First-principles data

At the HSE06@PBE level, ordered Ga₀.₂₅Al₀.₇₅N [#115] (ε_biax = -1.2% in the (110) plane) shows a theoretical energy band gap of 4.46 eV. Experiment gives Ga0.25Al0.75N (alloy, wurtzite, P63mc) a band gap of 5.25 eV (film, 300 K, deep-UV photoluminescence).
According to WC, Ga₅AlN₅P [#156] has a density of states within about 0.4 eV of the Fermi energy of 0.058 states/eV per atom.